Computed values

DFT (PBEsol) run on rhombohedral Ga1 Ni2 Pt1 Sc4 in R-3m finished: mean atomic volume = 17 Å^3/atom
DFT (PBEsol) run on monoclinic Sb1 Se3 Te1 in P21/m, at 4.5 GPa finished: mean atomic volume = 24 Å^3/atom
MS-PBEl run on tetragonal Cd1 Pb3 Se4 in I-42m finished: mean atomic volume = 38 Å^3/atom
DFT (PBEsol) run on FePtPdCo in I-4m2 finished: mean atomic volume = 13 Å^3/atom
DFT (LDA) run on W2Si3C5 in Imm2 finished: mean atomic volume = 11 Å^3/atom
DFT (r2SCAN) run on hexagonal Ge6 Ru6 Ti1 in P6/mmm finished: mean atomic volume = 15 Å^3/atom
PET-MAD-S 1.6 (machine-learned potential) run on orthorhombic Ge3 Nb1 Ru4 in Pmmm finished: mean atomic volume = 14 Å^3/atom
PET-OMat-S (machine-learned potential) run on monoclinic Ag2 B2 S1 Se3 in C2, C2 order with 33% unlike pairs finished: mean atomic volume = 19 Å^3/atom
DFT (PBEsol) run on Ti2Ag5 in R-3m, at 12 GPa finished: mean atomic volume = 15 Å^3/atom
TM run on orthorhombic Co1 Pt1 Si2 in Pmc21 finished: mean atomic volume = 13 Å^3/atom
DFT (PBEsol) run on Cu2CoGeSe4 in I-42m (remark: not the ground state) finished: mean atomic volume = 21 Å^3/atom
MACE-MPA-0+D3(BJ) (machine-learned potential) run on monoclinic C6H4BrNO in P21/c, at 6 GPa finished: mean atomic volume = 10 Å^3/atom [experiment: C6H4BrNO (P21/c) at ambient pressure: volume 12.52 Å³/atom (290 K, diffraction)]